DFT results

Within PET-MAD-S 1.6 (machine-learned potential), tetragonal CdBeSSe (P4̄m2) is found to have a G_Hill of 30.58 GPa, a Young's modulus (Voigt–Reuss–Hill average) of 79.83 GPa, an elastic constant C11 of 113.7 GPa, an elastic constant C12 of 28.61 GPa, an elastic constant C13 of 56.03 GPa and an elastic constant C33 of 110.4 GPa.

tetragonal GaAl₂P₂As (I4̄m2) (+4.5% uniaxial strain along [110], other dimensions held) was studied in GFN1-xTB (tight binding), where its E(ε) − E(0) equals 12.98 meV atom⁻¹ and its stress along the uniaxial loading direction (positive for tension) equals 4.129 GPa.

tetragonal Sr₃Sc₂Cu₂O₅Se₂ (I4/mmm) was studied in DFT-PBEsol, where its lowest zone-centre optic mode frequency (negative when imaginary) equals -27.49 cm^-1, its one-third of the trace of the high-frequency dielectric tensor equals 6.138, its directionally averaged long-wavelength refractive index equals 2.478 and its n_e − n_o equals -0.161.

orthorhombic Zn₂Hg₂SSeTe₂ (Fmm2) was studied in vdW-DF3-opt1, where its V/N equals 28 Å^3/atom.

Within DFT-r2SCAN, cubic Mg₂PtCu (Fm3̄m) is found to have a volumetric mass density of 8.325 g/cm3, a mean distance to the closest neighbouring atom of 2.710 angstrom, an a of 6.259 angstrom and a mean distance between the copper site and the 12 closest atoms of 2.850 angstrom.

Within PBE0, Na2CdGeTe2Se2 (C2) is found to have a calculated direct band gap of 2.291 eV.

tetragonal distrontium silicate (Sr₂SiO₄) (I4/mmm) was studied in DFT-PBEsol, where its effective mass of electrons equals 0.53 m0.

orthorhombic Zr₂TiC₃ (Immm) was studied in DFT-r2SCAN, where its enthalpy of formation equals -1.0 eV per atom.

tetragonal IrPt₄ (I4/m) was studied in r²SCAN+SOC, where its electronic DOS in a window of about ±0.4 eV centered on the Fermi energy equals 1.317 states/eV per atom.

Within GFN1-xTB (tight binding), hcp elemental ruthenium (+3% uniaxial strain along [11-20], other dimensions held) is found to have an E(ε) − E(0) of 15.18 meV atom⁻¹ and a stress along the uniaxial loading direction (positive for tension) of 10.28 GPa.

rutile vanadium(IV) oxide (+2% uniaxial strain along [110], other dimensions held) was studied in PET-OMat-S (machine-learned potential) (remark: doubtful: it relaxed to a cell whose proportions differ from the given one's by over 8%; without LO-TO splitting), where its maximum zone-center phonon frequency (no LO-TO splitting) equals 746 cm^-1. Experimentally, unstrained VO2 (low-temperature phase, P21/c) has a highest zone-centre phonon of 710 cm⁻¹ (infrared-active, E perpendicular to a_m, infrared spectroscopy).

Within AM05, rhombohedral magnesium germanium nitride (MgGeN₂) (R3m) (remark: doubtful: the gap is so narrow that the bands may be crossed or inverted) is found to have a calculated direct band gap of 0.070 eV. Experimentally, MgGeN2 (Pna21) has a band gap of 4.28 eV (film, optical transmittance).

Within PET-MAD-S 1.6 (machine-learned potential), V2SiMoC4 (P3m1) (-1.5% biaxial strain in the (0001) plane) (remark: without LO-TO splitting) is found to have a maximum zone-center phonon frequency (no LO-TO splitting) of 794 cm^-1.

tetragonal RhNi₂AgAl₄ (P4/mmm) was studied in DFT-PBEsol, where its elastic constant C33 equals 172.9 GPa, its elastic constant C44 equals 92.86 GPa, its ν_H equals 0.364, its aggregate compressional wave velocity V_P equals 5.725 km s⁻¹, its transverse elastic wave velocity in the polycrystal equals 2.644 km s⁻¹ and its elastic Debye temperature θ_D equals 375.6 K.

Within rVV10, Zr2Sn3S4Se6 (P3m1) is found to have a calculated direct band gap of 0.732 eV.

Within DFT-PBEsol, tetragonal BaRu₂BGe₂ (P4/mmm) is found to have an elastic constant C33 of 87.39 GPa, an elastic constant C44 of 59.23 GPa, a directionally averaged bare plasma frequency of 3.412 eV, a basal-plane Drude plasma energy ħω_p of 3.540 eV, an intraband plasma energy for polarisation parallel to the c axis of 3.141 eV and a product of resistivity and electron mean free path, averaged over directions of 21.54 10⁻¹⁶ Ω m².

Within rev-vdW-DF2+U, orthorhombic NiAgC₄N₄ (Cmcm) is found to have a maximum site-projected spin moment of 0.516 μB.

rhombohedral Cd₅S₄Se (R3m) was studied in B3LYP (remark: without LO-TO splitting), where its maximum zone-center phonon frequency (no LO-TO splitting) equals 283 cm^-1.

Within MACE-MPA-0 (machine-learned potential), triclinic K₂LiInBr₂Cl₄ (P1) is found to have a bulk modulus of 9 GPa.

Within DFT-PBEsol, anti-Ruddlesden–Popper Ca₄Bi₂O is found to have a lowest zone-centre optic mode frequency (negative when imaginary) of 59.64 cm^-1.

tetragonal Au₃AgNi₂ (P4/mmm) was studied in DFT-HSE06 (remark: doubtful: the cell isn't fully relaxed), where its bulk modulus equals 123 GPa.

Within PET-MAD-S 1.6 (machine-learned potential), orthorhombic Y₂Au₂In (Cmmm) (remark: without LO-TO splitting) is found to have a maximum zone-center phonon frequency (no LO-TO splitting) of 164 cm^-1.

monoclinic ditin trioxide (Sn₂O₃) (P2₁/c) (-1.5% biaxial strain in the (001) plane) was studied in DFT-PBEsol, where its ε(0) equals 21.

Within TASK, φ-AgIn2 (I4/mcm) (-3% biaxial strain in the (001) plane) is found to have an electronic DOS in a window of about ±0.2 eV centered on the Fermi energy of 0.339 states/eV per atom.

tetragonal AgHg₂InSe₄ (I4̄2m) was studied in rev-vdW-DF2, where its elastic constant C44 equals 16.75 GPa, its ν_H equals 0.387, its aggregate compressional wave velocity V_P equals 3.051 km s⁻¹, its transverse elastic wave velocity in the polycrystal equals 1.311 km s⁻¹ and its elastic Debye temperature θ_D equals 142.4 K.

Within HSE03, cubic TiNH (F4̄3m) (+1.5% shear strain between [001] and [110]) (remark: without LO-TO splitting) is found to have a maximum zone-center phonon frequency (no LO-TO splitting) of 1197 cm^-1.

trigonal K₄SeSO₆ (P3m1) was studied in r²SCAN+D3(BJ), where its effective mass of electrons equals 1.74 m0.

Within DFT-PBEsol, monoclinic Ag₄SiGeSe₆ (Cm) is found to have a V/N of 25 Å^3/atom.

orthorhombic InHI (Immm) was studied in DFT-HSE06, where its calculated band-gap energy equals 1.9 eV.

Within SevenNet-0 (machine-learned potential), tetragonal BaRuIrGe₂ (I4̄m2) is found to have an elastic constant C44 of 22.90 GPa, a ν_H of 0.320, an aggregate compressional wave velocity V_P of 3.239 km s⁻¹, a transverse elastic wave velocity in the polycrystal of 1.665 km s⁻¹ and an elastic Debye temperature θ_D of 198.9 K.

Within PET-MAD-S 1.6 (machine-learned potential), rhombohedral BaGeTe₂ (R3̄m) is found to have a lowest zone-centre optic mode frequency (negative when imaginary) of 31.04 cm^-1.

BeP (C2/m) was studied in DFT-PBEsol, where its lowest zone-centre optic mode frequency (negative when imaginary) equals 225.8 cm^-1, its direction-averaged lattice contribution to the thermal conductivity at 300 K equals 45.18 W/m-K and its mean κ_lat of the monoisotopic crystal at T = 300 K equals 45.18 W/m-K.